First-principles data

compound; space group; expt.; theory; remark; formation energy from the elements [eV atom⁻¹]
rhombohedral As4 Ga3 In4 P3; R3m; -; DFT (PBEsol); -; -0.23
γ-Nb4N3; I4/mmm; -; hybrid DFT (HSE06); doubtful: it includes the strain energy of another functional's geometry; -1.10
trigonal As1 Ti6; P-31m; -; DFT (PBEsol); -; -0.08
Li2PbSe3; Imm2; -; LAK; -; -0.81
hexagonal Ga1 Mg2; P63/mmc; Ga1 Mg2 (P-62c): formation enthalpy -35.1 kJ/mol (referred to solid Mg and solid Ga); DFT (r2SCAN); -; -0.04
Na2TlPSe4; I-42m; -; DFT (PBEsol); -; -0.56
Ti4PtZn; Cmmm; -; DFT (r2SCAN); -; -0.48
SnPbGe2Si2; P-1; -; hybrid DFT (HSE06); -; 0.17
CuAu-ordered CuAlSe2; P-4m2; -; rVV10; -; -0.50
tetragonal Rh4 Ta3 Ti1; I4/mmm; -; hybrid DFT (HSE06); -; -0.66
hexagonal Mn5 Ni1; P-62m; -; MACE-MPA-0 (machine-learned potential); -; -0.04
orthorhombic Hf1 Pt1; Pmma; Hf1 Pt1 (Cmcm): formation enthalpy -226 kJ/mol (experimental value quoted from Gachon et al.); PET-OMat-S (machine-learned potential); -; -1.01
cubic Ge3 Y1; Pm-3m; -; DFT (LDA); -; -0.49
hexagonal Al1 La1 Pd2; P63/mmc; -; hybrid DFT (HSE06); doubtful: it includes the strain energy of another functional's geometry; -1.03
rhombohedral Ga2 Mg2 Sr1 Zn2; R-3m; -; DFT (r2SCAN); -; -0.32
trigonal Cl6 Cs2 Pb1; P-3m1; -; optB86b-vdW; -; -1.56
monoclinic As1 Mg4 Pd6 Sb1; C2/m; -; SevenNet-l3i5 (machine-learned potential); -; -0.64
rhombohedral Cl6 In2 La1 Na1; R3; -; LAK; doubtful: it includes the strain energy of another functional's geometry; -2.04
trigonal Au1 Bi1 Pb1; P3m1; -; RPA@r²SCAN; doubtful: it includes the strain energy of another functional's geometry; 0.03
orthorhombic O2 Sr1 Zn1; Cmcm; -; DFT (LDA); -; -2.54
orthorhombic Co4 Ni1; Immm; -; DFT (r2SCAN); -; -0.01
Pt3Pd6Tl2Cd; C2/m; -; optB88-vdW; doubtful: it includes the strain energy of another functional's geometry; -0.12
Pt3AuAl8; Pm-3m; -; LAK; -; -0.82
tetragonal Cl4 Mg1 Na1 Rb1; I4mm; -; DFT (r2SCAN); -; -2.11